First-principles data

Calculations on orthorhombic Al2 As2 Ga1 Sb1 (space group Imm2) with PBE+D3(BJ) yield a V/N of 24.8 A^3/atom.
With DFT-r2SCAN, we obtain for a sheet of GeBiGaSe4 (on the lattice of GeBiSbSe4) an ionization potential of 5.82 eV.
With DFT-PBEsol, we obtain for cubic Cl6 Cu1 Dy1 Tl2 (space group Fm-3m) (fixed Cs₂DyCuCl₆ cell) a density of states within about 0.2 eV of the Fermi energy of 0.772 states/eV per atom, a spin polarization P close to the Fermi level of -99.92 % and a highest spin magnetic moment among all atomic sites of 4.658 μ_B.
With DFT-r2SCAN, we obtain for K2Na2H4SeS3 (space group Cm) a V/N of 21.1 A^3/atom.
With DFT-PBEsol, we obtain for hexagonal Pb1 V3 (space group P6₃/mmc) (-0.5% equibiaxial strain in (0001)) a V/N of 15.6 A^3/atom. As measured, unstrained Pb1 V3 (Pm-3n) has a volume of 15.04 Å³/atom (diffraction).
Calculations on HfO2 (space group Pca21) with DFT (LDA) yield a V/N of 10.7 A^3/atom. When HfO2 (P21/c) is measured, the volume is 11.53 Å³/atom (diffraction).
Calculations on monoclinic Mo1 S3 Se3 W2 (space group Cm) (+0.75% equibiaxial strain in (001)) with PBE+D3(BJ) yield a strain-induced change in total energy of 1.502 meV per atom and an avg. in-plane stress (+ = tension) of 1.864 GPa.
Calculations on a nanosheet of Cl2 Zr1 with DFT-r2SCAN yield a calculated lowest direct band-gap energy E_dir of 0.769 eV.
Calculations on tetragonal Al1 Bi2 O6 Y1 (space group P4/mmm) with HSEsol yield a calculated energy gap of 0.69 eV.
Calculations on a nanosheet of Bi4 Ge1 Sn1 Te8 (+3% in-plane uniaxial strain perpendicular to the shortest lattice vector, other dimensions fixed) with DFT-PBE yield an average nearest-neighbor distance ⟨d_NN⟩ of 3.083 Å, a geometric thickness (center to center of the outermost atoms) of 11.04 Å, a shortest Bi–neighbor distance in the first coordination shell of 3.073 Å and a largest Bi–ligand distance in the first coordination shell of 3.379 Å.
Calculations on monoclinic Bi1 K2 Sb1 Te4 (space group C2/m) (fixed Tl₂BiSbTe₄ cell) with PET-MAD-S 1.6 (machine-learned potential) yield a K_0 of 32 GPa.
With GLLB-SC, we obtain for orthorhombic Au1 O6 Sc1 Sn2 (space group Pmm2) a m_e* of 0.33 m₀.
Calculations on hexagonal Cs2 N2 Te1 Zn3 (space group P6/mmm) with DFT (LDA) (remark: doubtful) yield a hole conductivity effective mass (directional harmonic mean) of 0.584 m₀.
With MACE-MPA-0 (machine-learned potential), we obtain for orthorhombic Au1 Cu1 Si2 Zn2 (space group F222) an E_f of 0.10 eV/atom.
Calculations on tetragonal Al1 O4 V1 (space group I-4m2) (+0.5% equibiaxial strain in (100)) with PBE0 yield a calculated lowest direct band-gap energy E_dir of 2.513 eV.
Calculations on MoMn (space group Cmmm) (+1% uniaxial strain along [100], other dimensions held) with PW91 yield a calculated energy gap of 0.00 eV.
Calculations on orthorhombic Ca2 Co1 F6 (space group Cmce) with PBE+U yield a highest spin magnetic moment among all atomic sites of 2.800 μ_B.
With DFT-PBE, we obtain for monoclinic S1 Se3 Ti1 V1 (space group Pm) a density of states within about 0.2 eV of the Fermi energy of 0.500 states/eV per atom, a spin polarization P close to the Fermi level of 48.75 % and a highest spin magnetic moment among all atomic sites of 0.986 μ_B.
With DFT-PBEsol, we obtain for tetragonal LaOF (space group P4/nmm) an E_f of -3.84 eV/atom. As measured, LaOF (R-3m) has a formation enthalpy of -1211 kJ/mol (powder, 298 K, oxide melt drop solution calorimetry).
With revPBE, we obtain for rhombohedral Au2 Li4 Si1 Sn1 (space group R3m) an E_f of -0.47 eV/atom.
With EAM (force field), we obtain for Mo (space group Fm-3m) (remark: doubtful: the cell is unstable against strain in DFT) a K_0 of 134 GPa. Experimentally, Mo (bcc, Im-3m) has a bulk modulus of 273 GPa.
With DFT-r2SCAN, we obtain for cubic Al1 Ba2 O6 Os1 (space group Fm-3m) (remark: not the ground state; doubtful) a highest spin magnetic moment among all atomic sites of 1.348 μ_B.
With DFT-r2SCAN, we obtain for orthorhombic ordered Ge₀.₂₅Si₀.₇₅O₂ (space group Fmm2) a calculated lowest direct band-gap energy E_dir of 5.534 eV.
With HSE06@PBE, we obtain for orthorhombic CsPbBr3 (space group Pnma) a calculated lowest direct band-gap energy E_dir of 2.702 eV.
Calculations on cubic K2 O6 Sb1 V1 (space group Fm-3m) (at 9 GPa) with DFT-PBE (remark: doubtful) yield a ⟨ε_∞⟩ of 6.801 and an orientationally averaged refractive index in the long-wavelength limit of 2.608.
Calculations on brownmillerite Sr2In2O5 (space group Ima2) (+0.8% uniaxial strain along [100]) with DFT-PBEsol yield a calculated energy gap of 0.94 eV.
Calculations on orthorhombic Cs1 F5 Pd2 (space group Imma) (+1.5% equibiaxial strain in (001)) with DFT-PBE yield a density of states within about 0.4 eV of the Fermi energy of 0.552 states/eV per atom, a strain-induced change in total energy of 1.347 meV per atom and an avg. in-plane stress (+ = tension) of 0.803 GPa.
With PET-OMat-S+D3(BJ) (machine-learned potential), we obtain for a nanosheet of ordered W₀.₅Mo₀.₅S₂ (fixed WMoSe₄ cell) (remark: without LO-TO splitting) an ω_max(Γ) of 435 1/cm.
Calculations on a nanosheet of Cd1 F2 with DFT-PBEsol yield a hole conductivity effective mass (directional harmonic mean) of 1.665 m₀.
Calculations on kalsilite (KAlSiO₄) (space group P6₃) with DFT-PBEsol yield a calculated energy gap of 4.53 eV.
With DFT-r2SCAN, we obtain for monoclinic N3 Nb2 Ta1 (space group C2/m) a V/N of 10.8 A^3/atom.
With DFT-r2SCAN, we obtain for KCaHfNbO6 (space group F-43m) a calculated lowest direct band-gap energy E_dir of 2.966 eV.